DFT results

Pb2TiTaO6 [P4/mmm] by MACE-MPA-0 (machine-learned potential) -> compression modulus 158 GPa
Al4PN3 [P-43m] by PET-OMAD-S (machine-learned potential) -> compression modulus 158 GPa
ZrTaNbN3 [C2/m] by PET-MAD-S 1.6 (machine-learned potential) -> compression modulus 238 GPa
TaNbN2 [P-6m2], P-6m2 order with 25% unlike pairs by PET-MAD-S 1.6 (machine-learned potential) -> compression modulus 259 GPa
Ba2FeNbO6 [P4/mmm] by PET-OMat-S (machine-learned potential) -> compression modulus 139 GPa
InGaSe3 [R32] by LDA -> compression modulus 73 GPa
Si2CO6 [C2] by PBEsol -> compression modulus 80 GPa
CSi9 [R3m] by PET-MAD-S 1.6 (machine-learned potential) -> compression modulus 99 GPa
rock-salt indium nitride [Fm-3m] by SevenNet-l3i5 (machine-learned potential) -> compression modulus 154 GPa; vs measured: bulk modulus = 163 GPa (rock-salt, high-pressure phase, zero-pressure value, energy-dispersive XRD)
t-tellurium by PBEsol+D3 -> compression modulus 39 GPa; vs measured: bulk modulus = 23 GPa (measurement temperature between 1 and 300 K)
Ga5PAs4 [R3m] by PET-MAD-S 1.6 (machine-learned potential) -> compression modulus 66 GPa
TaVC2 [P4/mmm], on the lattice of TaNbC2 by PBE -> compression modulus 206 GPa
Mg3ZnSe4 [P4/mmm] by LDA -> compression modulus 73 GPa
CrW3C2N2 [Fmm2] by PBEsol -> compression modulus 391 GPa
NaAs2 [Fd-3m] by r2SCAN -> compression modulus 54 GPa
ScTaFe2 [Fm-3m] by SevenNet-l3i5 (machine-learned potential) -> compression modulus 174 GPa
niobium (Nb) by rSCAN -> compression modulus 176 GPa; vs measured: bulk modulus = 171.8 GPa (bcc, 298 K, derived from single-crystal elastic constants)
cubic cesium lead chloride by RPBE -> compression modulus 18 GPa; vs measured: bulk modulus = 20.5 GPa (cubic perovskite, single crystal, 323 K, adiabatic, Hill average from single-crystal elastic constants, ultrasonic pulse)
MoRuNi2 [Pmmm] by MACE-MPA-0 (machine-learned potential) -> compression modulus 255 GPa
GeSSe [P1] by SevenNet-0 (machine-learned potential) (remark: doubtful: it relaxed to a cell whose proportions differ from the given one's by over 8%) -> compression modulus 15 GPa
YNiBi [F-43m], on the lattice of YPtBi by PBEsol -> compression modulus 51 GPa
SiSSe [P3m1] by rev-vdW-DF2 -> compression modulus 43 GPa
cubic perovskite BaNbO3 [Pm-3m] by PBEsol (remark: doubtful: two programs disagree under PBEsol) -> compression modulus 187 GPa
ZnTe [F-43m] by Stillinger-Weber (force field) -> compression modulus 51 GPa; vs measured: bulk modulus = 52 GPa (zincblende, powder, high-pressure XRD)